DFT results

We ran PBEsol+DMFT on BaMg2LaFe (space group P4/mmm) (under biaxial strain of +2% in the (001) plane) and found that its largest screened d-shell local moment in the paramagnetic phase is 0.570 Bohr magnetons, its largest instantaneous d-shell moment m_inst is 1.786 Bohr magnetons and its quasiparticle mass enhancement is 1.326.
When CrCoNi6 (space group I4/mmm) is calculated with DFT (PBEsol), the DOS within ~0.4 eV of E_F is 1.420 states/eV per atom, the spin polarization near the Fermi level is -41.72 % and the largest single-site spin moment (m_max) is 2.043 Bohr magnetons.
We ran PET-OMat-S (machine-learned potential) on CSi5 (space group C222) (+1.5% biaxial strain in the (010) plane) and found that its atomic volume is 16.8 Å³/atom.
We ran DFT-LDA on Ta4SnC2As (space group P-6m2) and found that its DOS within ~0.2 eV of E_F is 0.397 states/eV per atom.
In experiments on C52H46O4 (P-1) at ambient pressure, the volume is 9.51 Å³/atom (100 K, diffraction). When C52H46O4 (space group P-1) (P = 4 GPa) is calculated with PET-MAD-S 1.6+D3(BJ) (machine-learned potential), the atomic volume is 7.7 Å³/atom.
Experimentally, CB4Cl6O (R3m) at ambient pressure has a volume of 22.69 Å³/atom (292 K, diffraction). When CB4Cl6O (space group R3m) (P = 1 GPa) is calculated with r²SCAN+D3(BJ), the atomic volume is 19.6 Å³/atom.
In the lab, NiS2 (Pa-3) shows a volume of 15.33 Å³/atom (diffraction). When nickel disulfide (space group R-3m) is calculated with DFT-LDA, the atomic volume is 16.1 Å³/atom.
We ran HSE06 hybrid DFT on Ti3Si4C7 (space group R3m) and found that its calculated electronic band gap is 1.50 eV.